Calculated properties

As measured, TiN (Fm-3m) has a shear modulus of 192 GPa (cubic), a Young's modulus of 350 GPa, a Poisson's ratio of 0.19 (polycrystal, 298 K), a C11 of 625 GPa (cubic) and a C12 of 165 GPa (cubic). Within RPBE, osbornite (titanium nitride) is found to have an orientation-averaged shear modulus G of 178 GPa, a tensile modulus (isotropic) of 436 GPa, an isotropic Poisson ratio ν of 0.224, an elastic stiffness coefficient c11 of 543 GPa, an elastic stiffness coefficient c12 of 123 GPa and an elastic stiffness coefficient c13 of 123 GPa.

When LiI (Fm-3m) is measured, the shear modulus is 10.89 GPa (rock salt, single crystal, 295 K, Hill average of single-crystal constants, ultrasonic pulse), the Young's modulus is 27.45 GPa (NaCl structure, polycrystal, 298 K, Voigt-Reuss-Hill average of single-crystal constants, from single-crystal elastic constants), the Poisson's ratio is 0.264 (single crystal, 300 K), the C11 is 28.5 GPa (single crystal, 298 K) and the C12 is 14 GPa (single crystal, 298 K). lithium iodide (LiI) [Fm-3m] was studied in PBE0, where its orientation-averaged shear modulus G equals 13.1 GPa, its tensile modulus (isotropic) equals 32.4 GPa, its isotropic Poisson ratio ν equals 0.234, its elastic stiffness coefficient c11 equals 34.4 GPa, its elastic stiffness coefficient c12 equals 13.3 GPa and its elastic stiffness coefficient c13 equals 13.3 GPa.